Simulation summary

PBE0 gives copper monobromide-IV a calculated band gap E_g of 2.60 eV. Measurements on CuBr (zincblende, F-43m) find a band gap of 3.1 eV.
DFT (PBE) predicts that SnGe4Si [Imm2, No. 44] (-2% biaxial strain in the (001) plane) has an average volume per atom of 24.9 A^3/atom.
HSE06@PBE predicts that MgZn2O3 [Cmc21] (+3% shear strain between [010] and [100]) has a calculated minimum direct band gap of 3.558 eV. When MgZn2O3 (alloy, P63mc) is measured, the band gap is 3.99 eV (film, optical transmission).
DFT (PBE) gives a freestanding sheet of molybdenum(IV) selenide (MoSe2) a length of lattice vector a of 3.321 Å, a mean NN distance of 2.543 Å, an out-of-plane distance between the outermost atoms of 3.342 Å, a smallest first-neighbour distance of molybdenum of 2.543 Å and a longest center-to-vertex distance in the Mo coordination polyhedron of 2.543 Å.
rev-vdW-DF2 gives VWSeTe3 [P3m1, No. 156] a ΔH_f of -0.28 eV per atom.
PET-MAD-S 1.6+D3(BJ) (machine-learned potential) gives AuScCl4 [C2/m] a ΔH_f of -1.62 eV per atom.
r²SCAN+rVV10 predicts that SnAuInLi [F-43m, No. 216] has a N(E) within ~0.2 eV of E_F of 0.427 states/eV per atom.
DFT (PBE) gives InCdS2Br [C2/m, No. 12] a ΔH_f of -0.66 eV per atom.